Calculated properties

With PET-MAD-S 1.6 (machine-learned potential), we obtain for MgS [P63mc, no. 186] (remark: without LO-TO splitting) a top optical phonon of 402 cm⁻¹. In experiments on MgS (Fm-3m), the highest zone-centre phonon is 240 cm⁻¹ (infrared spectroscopy).

With SevenNet-l3i5 (machine-learned potential), we obtain for ordered InP0.25As0.75 [Cmmm, no. 65] (remark: without LO-TO splitting) a top optical phonon of 158 cm⁻¹.

With PBEsol, we obtain for ferroelectric LiNbO3 [R3c] (-1% biaxial strain in the (10-10) plane) (remark: without LO-TO splitting) a top optical phonon of 883 cm⁻¹. When unstrained LiNbO3 (R-3) is measured, the highest zone-centre phonon is 738 cm⁻¹ (powder, Raman scattering).

Calculations on Zr3Si3N8 [Pm, no. 6] with PET-OMat-S (machine-learned potential) (remark: without LO-TO splitting) yield a top optical phonon of 973 cm⁻¹.

With rev-vdW-DF2, we obtain for InGa2As3 [Imm2, no. 44] (remark: doubtful: the pseudopotential, basis or grid may have caused an error; without LO-TO splitting) a top optical phonon of 254 cm⁻¹.

With PET-MAD-S 1.6 (machine-learned potential), we obtain for BaMgF2Br2 [Cm] (remark: without LO-TO splitting) a top optical phonon of 474 cm⁻¹.

With PET-MAD-S 1.6 (machine-learned potential), we obtain for ZrTiN2 [P-6m2] (+0.75% biaxial strain in the (0001) plane) (remark: without LO-TO splitting) a top optical phonon of 669 cm⁻¹.

Calculations on NiCu2Al [F-43m, no. 216] with rVV10 (remark: without LO-TO splitting) yield a top optical phonon of 296 cm⁻¹.

Calculations on Pt2PdNiSi4 [Pm] with PET-OMat-S (machine-learned potential) (remark: without LO-TO splitting) yield a top optical phonon of 411 cm⁻¹.

With SevenNet-l3i5 (machine-learned potential), we obtain for La6ZnSiC2 [P4/mmm, no. 123] (remark: without LO-TO splitting) a top optical phonon of 391 cm⁻¹.

With PET-OMAD-S (machine-learned potential), we obtain for ordered Sn0.25Si0.75 [P3m1, no. 156] (-1.6% uniaxial strain along [11-20]) (remark: without LO-TO splitting) a top optical phonon of 451 cm⁻¹.

With PET-OMat-S (machine-learned potential), we obtain for TlInAsI [Fmmm, no. 69] (remark: without LO-TO splitting) a top optical phonon of 203 cm⁻¹.

With PBE, we obtain for MnFe3 [Pm-3m, no. 221] (remark: doubtful; without LO-TO splitting) a top optical phonon of 203 cm⁻¹.

With PET-OMat-S (machine-learned potential), we obtain for HfZrTaN3 [P-3m1, no. 164] (remark: without LO-TO splitting) a top optical phonon of 535 cm⁻¹.

Calculations on Mg6S3SeTe2 [P3m1, no. 156] with PET-OMAD-S (machine-learned potential) (remark: without LO-TO splitting) yield a top optical phonon of 370 cm⁻¹.

With SevenNet-l3i5 (machine-learned potential), we obtain for ScYAl2O6 [P4/mmm] (remark: without LO-TO splitting) a top optical phonon of 818 cm⁻¹.

Calculations on YZnSn [Imma, no. 74] with PBEsol (remark: without LO-TO splitting) yield a top optical phonon of 250 cm⁻¹.

Calculations on In6SbAs2P3 [P31m, no. 157] (-1% biaxial strain in the (0001) plane) with PBE (remark: without LO-TO splitting) yield a top optical phonon of 301 cm⁻¹.

Calculations on ordered Mg0.5Zn0.5O [R-3m, no. 166] (-2% uniaxial strain along [0001]) with PBEsol (remark: without LO-TO splitting) yield a top optical phonon of 541 cm⁻¹.

With PBEsol, we obtain for ordered In0.5Sc0.5N [Cm, no. 8] (on the lattice of InGaN2) (remark: without LO-TO splitting) a top optical phonon of 709 cm⁻¹.

With PET-OMat-S (machine-learned potential), we obtain for TiTaNb2Ru8 [R3m, no. 160] (remark: without LO-TO splitting) a top optical phonon of 298 cm⁻¹.

Calculations on diamond cubic Si [Fd-3m, no. 227] with Tersoff (force field) (remark: without LO-TO splitting) yield a top optical phonon of 536 cm⁻¹. Experimentally, it has a highest zone-centre phonon of 520 cm⁻¹ (Raman scattering).

Calculations on Ga5PAsSb3 [R3m, no. 160] with PET-OMat-S (machine-learned potential) (remark: without LO-TO splitting) yield a top optical phonon of 327 cm⁻¹.

Calculations on TlCl [Pm-3m] with MS2 (remark: without LO-TO splitting) yield a top optical phonon of 51 cm⁻¹. Experiment gives it a zone-centre TO phonon of 63 cm⁻¹ (infrared reflectivity oscillator fit).